Calculated properties

1. indium carbide In2C3 in C2/m: DFT (r2SCAN) average In-site bond length (6 nearest neighbors) 2.666 angstrom
2. Ti2Si2TeSe in P4mm, fixed Zr2Si2TeSe cell: r2SCAN-L (remark: doubtful: a control may not isolate what it is meant to, or may not be quite as described) electronic DOS in a window of about ±0.2 eV centered on the Fermi energy 0.304 states/eV per atom
3. CaMn2As2 in P-3m1: HISS (remark: not the ground state) cell volume per atom 23 Å³/atom
4. barium lithium germanide Ba2Li3Ge in R-3m: DFT (r2SCAN) (remark: doubtful: it relaxed to a cell whose proportions differ from the given one's by over 8%) bulk modulus B 17 GPa
5. AgAlSeS in Cc: mBEEF (remark: doubtful) direction-averaged hole mass mh (harmonic mean) 0.778 m0
6. Li4OBr2 in I4/mmm: DD-r2SCANH calculated bandgap 7.7 eV
7. intermetallic TaVSn2 in I4mm: MS-B86bl cell volume per atom 21 Å³/atom
8. intermetallic SrAg2In in F-43m: vdW-DF3-opt2 cell volume per atom 24 Å³/atom
9. Mg4Te5O3 in R3: DFT (PBEsol) cell volume per atom 20 Å³/atom
10. caesium nitrate (CsNO3) in Pmmn, +1% isotropic strain within the (100) plane: DFT (r2SCAN) longest N–neighbour distance in the first coordination sphere 1.257 angstrom, perpendicular strain ε⊥ along the (100) normal -0.694 %
11. magnesium lead mercury sulfide MgPbHg2S4 in Cm: DFT (r2SCAN) average electron effective mass 0.18 m0
12. Cd2HgSe3 in Cmc21: DD-r2SCANH calculated bandgap 1.2 eV
13. Cs2SiCl6 in Fm-3m: MACE-MPA-0 (machine-learned potential) Voigt–Reuss–Hill shear modulus 4.86 GPa, Hill-averaged Young's modulus 12.11 GPa, stiffness matrix element C11 13.81 GPa, stiffness matrix element C12 5.03 GPa, stiffness matrix element C44 5.20 GPa, ν_VRH 0.246
14. Tl3TeBr in C2/m, on the lattice of Tl3TeCl: r2SCAN+rVV10 mean nearest-neighbour distance 3.183 angstrom, average Br-site bond length (5 nearest neighbors) 3.279 angstrom
15. niobium ruthenium nitride Nb2RuN in P-6m2: PET-OMat-S (machine-learned potential) (remark: without LO-TO splitting) maximum zone-center phonon frequency (no LO-TO splitting) 518 cm⁻¹
16. copper gallium aluminum oxide Cu2GaAlO4 in P-3m1, pressure: 12 GPa: HSE06+BSE EB of the lowest-lying direct exciton 0.380 eV, lowest dipole-allowed exciton energy 3.575 eV, n at 589 nm including e–h interaction 2.495
17. barium lutetium tantalate (Ba2LuTaO6) in Fm-3m: hybrid DFT (HSE06) cell volume per atom 15 Å³/atom
18. Cd3Zn2Se3STe in Cm: CHGNet 0.3.0+D3(BJ) (machine-learned potential) cell volume per atom 26 Å³/atom
19. intermetallic AgCu2Al4 in Cmmm: r2SCAN+SOC cell volume per atom 15 Å³/atom
20. Cs3SO4F in P-43m: DFT (PBEsol) (remark: without LO-TO splitting) maximum zone-center phonon frequency (no LO-TO splitting) 1035 cm⁻¹
21. Zn6Te5S in Cm, +1% isotropic strain within the (001) plane: r2SCAN+D3(BJ) lowest zone-center optical phonon frequency (negative if imaginary) 36.00 cm⁻¹
22. Nb2BSb in P6_3/mmc: DFT (r2SCAN) ab-plane electron-phonon resistivity at 300 K 44.56 uOhm cm, phonon-limited electrical resistivity ρc at 300 K 15.48 uOhm cm, electron-phonon coupling constant λ 0.317, electron mean free path (EMFP) at 300 K 7.865 nm
23. zinc telluride (ZnTe) in P6_422: SOGGA cell volume per atom 25 Å³/atom [experiment: ZnTe (F-43m): volume 28.22 Å³/atom (diffraction)]
24. manganese cadmium telluride Mn3CdTe4 in P-43m: hybrid DFT (HSE06) (remark: not the ground state) net magnetic moment μ 1.9 Bohr magnetons per atom
25. barium magnesium silicide BaMgSi in Pnma: DFT (PBEsol) Voigt–Reuss–Hill shear modulus 25.57 GPa, Hill-averaged Young's modulus 62.78 GPa, ν_VRH 0.228, longitudinal acoustic velocity (polycrystalline average) 4.287 km/s, S-wave velocity of the polycrystalline material 2.546 km/s, Debye temperature derived from elastic moduli 281.1 K
26. intermetallic NbRuNiCu in Pmmm: hybrid DFT (HSE06) (remark: without LO-TO splitting) maximum zone-center phonon frequency (no LO-TO splitting) 259 cm⁻¹
27. Hf3InN in Pmmm: DFT (r2SCAN) density 12.27 g/cm^3, mean nearest-neighbour distance 2.390 angstrom, lattice parameter a 3.303 angstrom, unit-cell edge length b 4.314 angstrom, length of lattice vector c 6.311 angstrom, average Hf-site bond length (2 nearest neighbors) 2.213 angstrom
28. aluminum bismuth selenide AlBiSe in P2_1/m: HSE06+D3(BJ) cell volume per atom 27 Å³/atom
29. Mg3Zn2O5 in Immm: PET-OMat-S (machine-learned potential) cell volume per atom 10 Å³/atom
30. intermetallic Ag6Zn in C2/m: hybrid DFT (HSE06) calculated bandgap 0.0 eV
31. intermetallic TaNb2W2Ti in Cmmm: DFT-LDA electronic DOS in a window of about ±0.2 eV centered on the Fermi energy 1.157 states/eV per atom
32. gold copper aluminum oxide AuCuAl2O4 in P-6m2: DFT (PBEsol) (remark: without LO-TO splitting) maximum zone-center phonon frequency (no LO-TO splitting) 804 cm⁻¹